Compound, Space group, Case, Functional, Remark, Result, experiment
trigonal NiCoPCl, "P3m1, trigonal", -, PET-OMat-S (machine-learned potential), -, cell volume per atom 15.6 Å³/atom, -
orthorhombic Pb₃SnS₄, "Cmmm, orthorhombic", -, DFT (PBEsol), -, cell volume per atom 25.2 Å³/atom, -
tetragonal PbNbSr₂O₆, "P4/mmm, tetragonal", -, DFT (PBE), -, electronic DOS in a window of about ±0.2 eV centered on the Fermi energy 0.060 states/eV per atom, -
orthorhombic Sn₂ZrBa₃O₉, "Cmmm, orthorhombic", -, MACE-MPA-0+D3(BJ) (machine-learned potential), -, G_VRH 86.04 GPa; Hill-averaged Young's modulus 214.9 GPa; Poisson's ratio ν_H in the Hill approximation 0.249; longitudinal sound velocity v_l (polycrystalline) 6.203 km/s; aggregate shear-wave velocity V_S 3.587 km/s; Debye temperature Θ_D from the average sound velocity 484.5 K, -
monoclinic ordered Ga₀.₅Al₁.₅Se₃, "Cm, monoclinic", -, r2SCAN meta-GGA, doubtful, harmonic average of the effective mass of holes over crystal directions 1.065 m0, -
monoclinic Co₃PdGeSi₃, "Pm, monoclinic", -, SevenNet-l3i5 (machine-learned potential), -, formation energy -0.46 eV per atom, -
cubic CsPbF3, Pm-3m, "+1.5% biaxial strain in the (001) plane, other dimensions held", PET-OMAD-S (machine-learned potential), -, energy difference ΔE with respect to the unstrained lattice 3.190 meV atom⁻¹; direction-averaged in-plane stress σ_ip (positive for tension) 1.462 GPa, -
rhombohedral magnesium germanium nitride, "R-3m, rhombohedral", -, r2SCAN meta-GGA, doubtful: it includes the strain energy of another functional's geometry, formation energy -0.48 eV per atom, -
rhombohedral AgKBr₃, "R3c, rhombohedral", -, PET-OMat-S (machine-learned potential), -, cell volume per atom 31.1 Å³/atom, -
Pr12Ni6Pb, Im-3, -, DFT (PBE), -, unit-cell parameter a 10.16 Å, -
trigonal SnGeSi₄, "P3m1, trigonal", [1-100] axis strained uniaxially by -0.75%, HSE06 hybrid DFT, "doubtful: the step to a band edge, which was taken from another method's bands, may not hold here", calculated smallest direct gap 0.833 eV, -
Ag5CuSn2, P21/m, "+2.4% uniaxial strain along [001], other dimensions held", DFT (PBEsol), -, average nearest-neighbor distance ⟨d_NN⟩ 2.860 Å; shortest Ag nearest-neighbour distance 2.823 Å; d_max from Ag to its first coordination shell 3.154 Å, -
rhombohedral ordered Sc₀.₅Al₀.₅N, "R-3m, rhombohedral", ε_biax = +1% in the (10-10) plane, DFT (PBE), -, harmonic average of the effective mass of holes over crystal directions 0.489 m0, -
cubic titanium, "Fm-3m, cubic", -, DFT-LDA, -, bulk elastic modulus 123 GPa, "Ti (α, P63/mmc): bulk modulus = 108.4 GPa"
cubic Ni₃NdC, "Pm-3m, cubic", under 4.5 GPa, DFT (PBEsol), -, electronic DOS in a window of about ±0.2 eV centered on the Fermi energy 1.856 states/eV per atom; spin polarization around the Fermi energy 65.06 %; maximum site-projected spin moment 2.883 μ_B, -
monoclinic NbTaAl₂O₈, "Cm, monoclinic", ε_biax = +1.5% in the (001) plane, MACE-MPA-0+D3(BJ) (machine-learned potential), -, energy difference ΔE with respect to the unstrained lattice 5.590 meV atom⁻¹; direction-averaged in-plane stress σ_ip (positive for tension) 4.832 GPa, -
tetragonal Ni₂FeCo, "P4mm, tetragonal", -, MEAM (force field), -, bulk elastic modulus 192 GPa, -
trigonal Ge₂Sc₂Te₅, "P-3m1, trigonal", -, rev-vdW-DF2, -, harmonic average of the effective mass of holes over crystal directions 1.108 m0, -
orthorhombic CuAgAs₂S₂, "Pmn2₁, orthorhombic", [100] axis strained uniaxially by -0.5%, PET-OMAD-S (machine-learned potential), -, cell volume per atom 20.7 Å³/atom, -
KLaNbRuO6, F-43m, -3% uniaxial strain along [111], DFT (PBEsol), -, cell volume per atom 12.2 Å³/atom, -
hexagonal ordered Sn₀.₇₅Si₀.₂₅, "P-6m2, hexagonal", -, DFT (PBEsol), -, formation energy 0.10 eV per atom, -
platinum diselenide, -, "2D form, ε_biax = +3% in plane", DFT (PBEsol), without LO-TO splitting, ω_max(Γ) 226 cm^-1, -
trigonal InSc₂N₃, "P-3m1, trigonal", -, DFT (PBEsol), -, "E − E(C2/m order, 44% unlike pairs) -5.694 meV atom⁻¹", -
monoclinic ordered GeS₀.₅Se₀.₅, "P2₁/m, monoclinic", shear strain of +3% between the [100] and [010] directions, rev-vdW-DF2, doubtful, m_e* 0.24 m0, -
rhombohedral AlPd, "R-3m, rhombohedral", same cell size and shape as AuAl, r2SCAN meta-GGA, -, average nearest-neighbor distance ⟨d_NN⟩ 2.698 Å; average Pd-site bond length (6 nearest neighbors) 2.698 Å, -
2H-tungsten diselenide, "P6₃/mmc, hexagonal", ε_biax = -1.2% in the (0001) plane, PET-OMAD-S+D3(BJ) (machine-learned potential), -, cell volume per atom 18.5 Å³/atom, unstrained WSe2 (P63/mmc): volume = 20.15 Å³/atom (diffraction)
cubic In₃La, "Pm-3m, cubic", -, DFT (PBE), -, formation energy -0.47 eV per atom, "formation enthalpy = -49.94 kcal/mol (AuCu3 type, 298 K, DTA)"
tetragonal Ga₂InPSb₂, "I-4m2, tetragonal", -, r2SCAN meta-GGA, -, bulk elastic modulus 58 GPa, -
orthorhombic Sn₂SrCaSe₆, "Imm2, orthorhombic", -, r2SCAN meta-GGA, -, cell volume per atom 28.0 Å³/atom, -
indium monosulfide, -, 2D form, r2SCAN meta-GGA, -, calculated energy gap 2.23 eV, -
trigonal GeSi₅, "P3m1, trigonal", -, DFT (PBE), -, harmonic average of the effective mass of holes over crystal directions 0.196 m0, -
monoclinic Al₂InAsSb₂, "Cm, monoclinic", -, r2SCAN+D4, -, formation energy -0.31 eV per atom, -